| compound | space group | system | method | remark | computed band gap [eV] | experiment |
|---|---|---|---|---|---|---|
| Li2HgGeS2Se2 | Fmm2, orthorhombic | under biaxial strain of +2% in the (001) plane, other dimensions fixed | HSE | - | 2.00 | - |
| L12 Fe3Ge | - | uniaxially strained by -2% along [001] | PBEsol+SOC | - | 0.00 | - |
| LaYPt4Ni6 | Immm, orthorhombic | spins antiparallel between neighbouring (010) planes | HSE | - | 0.00 | - |
| Cs2NpI6 | Fm-3m, cubic | - | HSE | - | 2.26 | - |
| KCN5O2 | Cc | - | HSE | - | 4.33 | - |
| TlErS2 | P6_3/mmc, hexagonal | - | HSE | - | 0.00 | - |
| Sr4Sb2Se | I4/mmm | - | vdW-DF2 | - | 0.48 | - |
| ordered Hf0.5Ti0.5O2 | P-42_1m, tetragonal | biaxial ε∥ = +0.8%, (001) plane | HSE | - | 3.93 | Hf0.5Ti0.5O2 (orthorhombic, Pbcn): optical gap 3.42 eV (film, as deposited, indirect allowed transition, XPS Hf:Ti 0.48:0.52, optical absorption) |
| C11H12FAtN4O3 | P1 | - | optB86b-vdW | - | 2.86 | - |
| Ba2PdCu3Ga4 | P-4m2, tetragonal | - | GGA-PBEsol | - | 0.00 | - |
| GeBr3 | R-3, rhombohedral | - | evGW0@r2SCAN | - | 5.73 | - |
| Ag2GeS3 | Cmc2_1, orthorhombic | -3.6% strain along the [010] axis, no transverse cell relaxation | GGA-PBEsol | doubtful: two programs disagree under PBEsol | 0.38 | unstrained Ag2GeS3 (Cmc21): band gap 2.04 eV (powder, UV-vis diffuse reflectance) |
| ordered Cd0.75Hg0.25S0.5Te0.5 | Pmm2, orthorhombic | - | PBE0 | - | 1.72 | - |
| half-Heusler ScNiSb | F-43m, cubic | - | GW (G₀W₀@PBE) | - | 0.66 | band gap 0.38 eV (Arrhenius fit of resistivity) |
| ordered NbMo2.5W2.5 | P2/c, monoclinic | under biaxial strain of +1% in the (001) plane, other dimensions fixed | r2SCAN+SOC | - | 0.00 | - |
| AgCuNiSn | Pmmm, orthorhombic | - | r²SCAN | - | 0.00 | - |
| Nb3Pd2 | I4/mmm, tetragonal | - | HSE | - | 0.00 | - |
| Mg7Sn | P-6m2 | - | vdW-DF2 | - | 0.00 | - |
| ordered Sn0.5Ge0.5Se0.125S0.125Te0.75 | P-1, triclinic | biaxial ε∥ = -1.2%, (001) plane | HSE | - | 0.21 | - |
| orthorhombic zinc silicon nitride | - | - | DD-RSH-CAM | - | 5.52 | - |
| ordered Cd0.75Hg0.25Te | Fmm2, orthorhombic | uniaxially strained by -0.75% along [110] | HSE | - | 1.06 | Cd0.75Hg0.25Te (alloy, F-43m): optical gap 1.03 eV (film, electrodeposited, annealed at 300 C, optical absorption) |
| Co3Pt2Al3 | R-3m | on the lattice of Co3Pt2Ni3 | HSE | - | 0.00 | - |
| La3Au2 | I4/mmm, tetragonal | - | HSE | doubtful: it relaxed to a cell whose proportions differ from the given one's by over 8% | 0.00 | - |
| LaSnTe3 | P-31m, trigonal | - | revM06 | - | 2.41 | - |